First-principles data

## NbO2 (space group Fm-3m)
r2SCAN results
average volume per atom: 10 Å^3/atom
observed: NbO2 (I41/a): volume = 11.72 Å³/atom (diffraction)

## tetragonal Cu2BaS2, +0.75% uniaxial strain along [110]
PBEsol results
average volume per atom: 19 Å^3/atom
observed: unstrained Cu2BaS2 (Pnma): volume = 19.51 Å³/atom (diffraction)

## C7H6N2 (space group P2_1)
rVV10 results
average volume per atom: 9 Å^3/atom
observed: volume = 9.55 Å³/atom (110 K, diffraction)

## GaNaTe2 (space group P-4m2)
mBEEF results
average volume per atom: 34 Å^3/atom

## Ba3AsClBr2 (space group P4/mmm)
PET-OMat-S (machine-learned potential) results
average volume per atom: 41 Å^3/atom

## Ag3CoSc4 (space group P4/mmm), +1.2% uniaxial strain along [001]
PET-OMat-S (machine-learned potential) results
average volume per atom: 19 Å^3/atom

## Fe3GeO4 (space group I-42m)
PET-OMat-S (machine-learned potential) results
remark: not the ground state
average volume per atom: 14 Å^3/atom

## TaPd6Al (space group P4/mmm), +1% uniaxial strain along [001]
PET-OMat-S (machine-learned potential) results
average volume per atom: 15 Å^3/atom

## PbRbIBr2 (space group Cmc2_1)
PBEsol results
average volume per atom: 38 Å^3/atom

## Zr3GeO8 (space group I-42m)
rigid-ion Morse (force field) results
average volume per atom: 11 Å^3/atom
observed: volume = 10.91 Å³/atom (diffraction)

## Co8Fe (space group I4/mmm), -2% uniaxial strain along [110]
SevenNet-l3i5 (machine-learned potential) results
average volume per atom: 11 Å^3/atom

## Ruddlesden–Popper Sr3V2O7 (space group I4/mmm), +1.2% uniaxial strain along [100]
PBEsol results
remark: doubtful
average volume per atom: 12 Å^3/atom